Calculated properties

Formula & Symmetry & System & Method & Remark & Atomic volume [Å3/atom] & experiment \\
\hline
monoclinic Cu$_2$HgSnS$_2$Se$_2$ & C2 & - & r2SCAN & - & 23 & - \\
rhombohedral Ni$_2$Se$_3$ & R$\bar{3}$m & at 4.5 GPa & rev-vdW-DF2 & - & 16 & - \\
Lu6PtIn2 & P-62m & - & PBEsol & - & 25 & - \\
tetragonal Ba$_3$GeS$_4$ & P4/mmm & - & PBEsol & - & 29 & - \\
hexagonal Zr$_5$Al$_4$ & P6$_3$/mcm & - & r2SCAN & - & 20 & - \\
rhombohedral Mg$_2$SnHg$_2$Se$_5$ & R3m & - & PBEsol & - & 23 & - \\
tetragonal Pb$_4$MgSeTe$_4$ & I4/mmm & - & WC & - & 32 & - \\
trigonal sodium hexafluorostannate & P$\bar{3}$1m & - & MS-B86bl & - & 15 & - \\
monoclinic W$_2$TiS$_5$Te & Cm & -1% biaxial strain in the (001) plane & GFN1-xTB (tight binding) & doubtful: it relaxed to a cell whose proportions differ from the given one's by over 8% & 17 & - \\
β-lithium orthotantalate & C2/c & - & r2SCAN & doubtful: the cell isn't fully relaxed & 9 & volume 9.43 Å³/atom (293 K, diffraction) \\
rhombohedral In$_3$Ga$_5$As$_8$ & R3m & R3m order with 25% unlike pairs & PBEsol & - & 25 & - \\
Ni3RhPt2 & P3m1 & - & PBEsol & - & 13 & - \\
monoclinic Sr$_2$CPNIBr & Pm & - & PBEsol & - & 28 & - \\
hexagonal nitrogen & P6$_3$/mmc & - & LDA & - & 18 & - \\
hexagonal Ti$_6$Ge$_2$Si & P$\bar{6}$2m & - & WC & - & 16 & - \\
cubic Zn$_3$CdIr$_4$Rh$_4$Al$_4$ & P$\bar{4}$3m & - & PBEsol & - & 14 & - \\
trigonal Ce$_2$ZrO$_6$ & P$\bar{3}$m1 & - & PBEsol & - & 12 & - \\
n-butane (C$_4$H$_{10}$) & - & at 2 GPa & PET-OMAD-S+D3(BJ) (machine-learned potential) & - & 6 & - \\
orthorhombic tantalum(V) nitride & Cmcm & -1.5% uniaxial strain along [001] & r2SCAN & - & 13 & unstrained Ta3N5 (Cmcm): volume 12.82 Å³/atom (diffraction) \\
Ni2PdSn2 & P3m1 & - & PET-OMat-S (machine-learned potential) & - & 17 & - \\
rhombohedral Mg$_3$Al$_2$Se$_6$ & R3 & - & rSCAN & - & 26 & - \\
trigonal CsCdBiBr$_6$ & P312 & - & HSE06 & - & 42 & - \\
monoclinic C$_2$HgN$_2$Se$_2$ & P2$_1$/c & - & r²SCAN+D3(BJ) & - & 21 & - \\
Li2MgBr4 & Cmmm & +1.6% uniaxial strain along [010] & HSE06 & - & 24 & - \\
Cu7Ag2 & P-31m & - & EAM (force field) & - & 13 & - \\
hexagonal Nb$_5$AlC$_2$ & P$\bar{6}$m2 & - & r2SCAN & - & 15 & - \\
SrZrTeO6 & P312 & - & r2SCAN & - & 15 & - \\
monoclinic IrPtCo$_6$Si$_4$ & Pm & - & PET-OMat-S (machine-learned potential) & - & 12 & - \\
monoclinic SnPt$_2$SSe$_5$ & Cm & - & rev-vdW-DF2 & - & 22 & - \\
monoclinic Ca$_2$NbN$_3$ & C2/c & -3% biaxial strain in the (010) plane & r2SCAN & - & 15 & - \\
cubic Li$_2$RhGa & F$\bar{4}$3m & -1.2% biaxial strain in the (001) plane & PBEsol & - & 13 & unstrained Li2RhGa (F-43m): volume 13.72 Å³/atom (diffraction) \\
monoclinic Zr$_3$Pd$_2$Si$_4$ & C2/m & - & r²SCAN-L & - & 17 & - \\